Crystal & Space group & System & Method & Result & experiment \\
\hline
(001)-oriented simple cubic germanium surface & - & 13.5 Å film & PBE & workfunction 4.36 eV & Ge (diamond, Fd-3m): work function 4.7 eV ((001) face, UPS) \\
chromium(III) chloride & - & 2D sheet & PBE & E_vac − E_VBM 6.53 eV & - \\
(010)-oriented wolframite-type scandium tantalate surface & - & 11.4 Å film & r2SCAN+rVV10 & theoretical bandgap energy 4.47 eV & - \\
SnZnSe2 & R3m & - & PBE+D3(BJ) & formation energy from the elements -0.40 eV per atom & - \\